DFT results

| Crystal | Space group | System | Functional | Computed direct gap E<sub>g</sub>,dir [eV] | measured |
|---|---|---|---|---|---|
| titanium(IV) sulfide (TiS<sub>2</sub>) | #29 | (1 1 0) face, 12.7 Å thick film | HSE03 | 1.238 | - |
| MgZnTe<sub>2</sub> | #156 | - | PBEsol+D3(BJ) | 1.268 | - |
| zirconium titanate (ZrTiO<sub>4</sub>) | #51 | (1 0 0) face, 3.9 Å thick film | r²SCAN+rVV10 | 3.573 | bulk ZrTiO4 (alloy, Pbcn): band gap 3.65 eV (diffuse reflectance at room temperature) |
| rock-salt lithium chloride | #225 | (0 0 1) face, 10.2 Å thick film | DFT (PBE) | 5.966 | bulk LiCl (rock salt, Fm-3m): band gap 9.4 eV (mostly low-temperature values) |